Simulation summary

Measurements on Fe3Si (D0_3, Fm-3m) find a saturation moment per atom of 1.27 μB (6.5 K, bulk, prepared at 800 C). When triiron silicide (Fe3Si) in Fm-3m (FM state) is calculated with PBEsol+SOC, the net magnetization is 1.2 μ_B/atom.

When CdPbSSe in R3m is calculated with DFT (PBEsol), the conduction-band effective mass is 0.60 m_0.

We ran HSE06 hybrid DFT on Ni7Pt2 in P-62m (remark: doubtful: the cell isn't fully relaxed) and found that its N(E) within ~0.2 eV of EF is 0.350 states/eV per atom, its spin polarization near EF is -33.66 % and its largest single-site spin moment (m_max) is 1.035 μB.

We ran PET-OMat-S (machine-learned potential) on MgZn5Se2Te4 in P3m1 (+2.4% biaxial strain in the (0001) plane) and found that its mean atomic volume is 29 Å^3/atom.

We ran DFT (PBEsol) on NaNbWO6 in P-421m (biaxially strained by -0.5% in the (001) plane) and found that its mean atomic volume is 12 Å^3/atom.

When PbGe2SeTe2 in Cm is calculated with PET-OMat-S (machine-learned potential) (remark: without LO-TO splitting), the highest Γ-point phonon frequency is 169 cm-1.

We ran MACE-MPA-0 (machine-learned potential) on CrIr2Zn in P4/mmm (remark: without LO-TO splitting) and found that its highest Γ-point phonon frequency is 280 cm-1.

We ran DFT (PBEsol) on LiIn3As2S2 in P-4m2 and found that its bulk modulus B is 46 GPa.

We ran rVV10 on Zr3TaSe8 in P2/m (remark: doubtful) and found that its energy relative to the ordered R-3m structure is 3.919 meV atom⁻¹.

When PbSe (Fm-3m) is measured, the formation enthalpy is -102.9 kJ/mol (298 K). We ran WC on PbSe in Pm-3m and found that its heat of formation is -0.3 eV per atom.

We ran r2SCAN meta-GGA on SrCa2Cu9 in R-3m (remark: doubtful: the average over energy may be far from the value at the Fermi level itself, and can even change the other way) and found that its N(E) within ~0.4 eV of EF is 0.425 states/eV per atom.

We ran BEEF-vdW on La6Sn3O2 in I4/mmm (biaxially strained by +1.6% in the (001) plane) and found that its computed Eg is 0.0 eV.

We ran r2SCAN meta-GGA on Zn3S2Se in P63mc (at 4 GPa) and found that its computed Eg is 2.5 eV.

When AgSn2InTe4 in Imma (Imma order with 62% unlike pairs) is calculated with r2SCAN meta-GGA, the mean atomic volume is 30 Å^3/atom.

We ran DFT (PBEsol) on Fe5Pt4Ni in Pmmm (+3.6% biaxial strain in the (001) plane) and found that its longest Ni bond length in the first coordination shell is 2.759 Å and its strain along the (001) plane normal is -1.843 %.

When VCo2 in Immm is calculated with WC, the N(E) within ~0.2 eV of EF is 1.414 states/eV per atom, the mean Fermi speed is 2.405 10⁵ m/s, the spin polarization near EF is -36.18 % and the largest single-site spin moment (m_max) is 0.782 μB.

When MoAl2 in I4/mmm is calculated with RPA@r²SCAN, the heat of formation is -0.1 eV per atom.

When AlGa3Sn4O14 in P1 is calculated with HSE12s, the computed Eg is 3.7 eV.

When Ca3ScNSb2 in Immm is calculated with HSE06 hybrid DFT, the longest Ca bond length in the first coordination shell is 2.577 Å.

When La2Ru3CoIn4 in P-4m2 is calculated with r2SCAN meta-GGA, the mean atomic volume is 22 Å^3/atom.

When LaNiO4 in P-1 is calculated with DFT (PBEsol), the a-axis lattice constant is 3.905 Å, the unit cell dimension b is 3.944 Å, the c-axis length is 5.838 Å, the D_calc is 5.659 g/cm³ and the average nearest-neighbour interatomic distance is 1.779 Å.

When KYbO2 in R-3m is calculated with SCAN+rVV10 (remark: 4f levels left out), the directional harmonic mean hole mass ⟨1/mh*⟩⁻¹ is 0.952 m_0.

When magnesium metagermanate (MgGeO3) in R32 is calculated with r2SCAN meta-GGA, the G_Hill is 112.2 GPa, the Young's modulus E in the Hill approximation is 282.9 GPa, the C11 is 346.1 GPa, the C12 is 135.3 GPa and the C13 is 105.2 GPa.

Measurements on unstrained AuIn2 (Fm-3m) find a volume of 22.91 Å³/atom (diffraction). When fluorite-type AuIn2 (biaxially strained by -1.5% in the (110) plane) is calculated with TM, the mean atomic volume is 23 Å^3/atom.

When NbAu6Ag in C2/m (-1.2% [001] uniaxial strain) is calculated with DFT (PBEsol), the N(E) within ~0.2 eV of EF is 0.453 states/eV per atom, the strain energy Es is 0.548 meV atom⁻¹ and the longitudinal stress in uniaxial tension (+) or compression (−) is -0.867 GPa.

When HfSi3C2Ge2 in P-4m2 is calculated with OFR2, the computed Eg is 0.0 eV.

We ran r²SCAN+D4 on C8H26Al2N4 in P-1 (at 1.5 GPa) and found that its mean atomic volume is 7 Å^3/atom.

When LaCoGe (P4/nmm) is measured, the volume is 20.60 Å³/atom (diffraction). When LaCoGe in I41md is calculated with SevenNet-l3i5 (machine-learned potential), the mean atomic volume is 21 Å^3/atom.

When Ti2SSe3 in P2/m is calculated with MACE-MPA-0 (machine-learned potential) (remark: doubtful: it includes the strain energy of another functional's geometry), the energy relative to the ordered Pmm2 structure is -5.787 meV atom⁻¹.

We ran HSE06+D3(BJ) on C5H5I3GaN in P21/c (keeping the C5H5Br3GaN lattice) and found that its bulk modulus B is 22 GPa.

When V4Pd5Pt3 in C2 is calculated with r2SCAN meta-GGA, the N(E) within ~0.4 eV of EF is 0.758 states/eV per atom.

We ran WC on BaZnInGa2 in Imm2 and found that its N(E) within ~0.2 eV of EF is 0.380 states/eV per atom.